First-principles data

formula	symmetry	case	lab value	method	remark	result
VMo8	I4/mmm	+2.4% biaxial strain in the (001) plane, other dimensions held	-	HSE06	-	calculated band gap Eg 0.00 eV
orthorhombic SrCaSc₄O₈	Amm2	lattice fixed to that of SrCaY₄O₈	-	PBEsol	-	calculated band gap Eg 2.93 eV
HgAl2O4	P-42m	-	-	G0W0+BSE	-	BSE refractive index at 589 nm 1.963
tetragonal ordered Cd₀.₈Hg₀.₂O	I4/m	-	-	SevenNet-0 (machine-learned potential)	-	C44 42.47 GPa; Voigt-Reuss-Hill Poisson ratio ν_VRH 0.368; polycrystalline longitudinal sound velocity 4.521 km s⁻¹; vt (polycrystal) 2.063 km s⁻¹; θD from the mean sound velocity 287.6 K
Pt2NiCu3	C2/m	-	-	r²SCAN+rVV10	-	ΔHf -0.12 eV atom⁻¹
MnCl2	P21	on the lattice of CrCl2	-	HSE06	-	net spin moment 0.00 Bohr magnetons per atom
phenanthrene (C₁₄H₁₀)	-	under 3 GPa	-	r²SCAN+D3(BJ)	doubtful	electron effective mass 2.04 mₑ
wolframite NiWO₄	-	+1.5% axial strain in the [010] direction	-	r2SCAN	doubtful	orientationally averaged effective hole mass (harmonic average) 2.243 mₑ
CaF2-type FeSi₂	-	ε_biax = +1.5% in the (111) plane, all other strains zero	unstrained FeSi2 (Cmce): band gap = 0.87 eV (direct, optical absorption)	MS-B86bl	-	calculated band gap Eg 0.00 eV
CaBiS2Br	C2/m	-	-	r2SCAN	-	cell volume per atom 27.7 Å³ per atom
monoclinic Cd₂Pb₂Sb₃P	C2	lattice fixed to that of Cd₂Ge₂Sb₃P	-	HSE06	-	density of states within about 0.2 eV of the Fermi energy 0.357 states/eV per atom
tetragonal UCu₂Si₂	I4/mmm	-	net moment = 0.35 μB/atom (at 2 K, by magnetisation measurements, on a single crystal)	AM05+SOC	-	net spin moment 0.00 Bohr magnetons per atom